Calculated properties

## VTi$_2$ZrN$_4$ (space group P2/m, monoclinic), -2% biaxial strain in the (010) plane
PBEsol results
lattice parameter a: 5.106 Å
unit cell dimension b: 3.072 Å
c-axis length: 5.158 Å
ρ: 6.402 g/cm3
average nearest-neighbour interatomic distance: 2.078 Å
shortest Ti–neighbor distance in the first coordination shell: 2.037 Å

## hexagonal diamond (carbon)
PBE results
mean atomic volume: 5.7 Å³/atom
measured: volume = 5.56 Å³/atom (diffraction)

## BaTaO3 (space group Pm-3m), +1% biaxial strain in the (111) plane
rev-vdW-DF2 results
density of states within about 0.2 eV of the Fermi energy: 0.238 states/eV per atom
E$_{strained}$ − E$_{unstrained}$: 2.707 meV/atom
mean in-plane normal stress in the tension-positive convention: 3.102 GPa

## Al7N2P3As2 (space group Cm), at 1.5 GPa
LDA results
mean atomic volume: 16.8 Å³/atom

## lead(II) zirconate (space group Pm$\bar{3}$m, cubic)
LDA results
remark: doubtful
orientationally averaged effective hole mass (harmonic average): 0.451 mₑ

## NbW2Mo (space group Cmm2), -2% biaxial strain in the (010) plane
PBEsol results
mean atomic volume: 15.6 Å³/atom

## CsNO (space group Amm2, orthorhombic)
r2SCAN results
density of states within about 0.2 eV of the Fermi energy: 1.386 states/eV per atom
avg. Fermi velocity v$_F$: 1.771 10⁵ m/s

## Nb$_3$RuN$_4$ (space group P3m1, trigonal), +1.5% biaxial strain in the (0001) plane
PBE results
density of states within about 0.2 eV of the Fermi energy: 0.456 states/eV per atom

## PdMn (space group P$\bar{3}$m1, trigonal)
PET-OMat-S (machine-learned potential) results
mean atomic volume: 13.0 Å³/atom
measured: PdMn (P4/mmm): volume = 14.84 Å³/atom (diffraction)

## c-boron monophosphide
GFN1-xTB (tight binding) results
m$_e$*: 0.52 mₑ
measured: electron mass = 0.67 m_e (zincblende, 300 K)

## Sr2BiTaO6 (space group Amm2), -2% biaxial strain in the (010) plane
WC results
E$_{strained}$ − E$_{unstrained}$: 3.723 meV/atom
mean in-plane normal stress in the tension-positive convention: -1.775 GPa

## Mg$_2$CdO$_3$ (space group C2/m, monoclinic), +1.5% biaxial strain in the (100) plane, other dimensions held
PET-OMAD-S (machine-learned potential) results
E$_{strained}$ − E$_{unstrained}$: 5.006 meV/atom
mean in-plane normal stress in the tension-positive convention: 4.795 GPa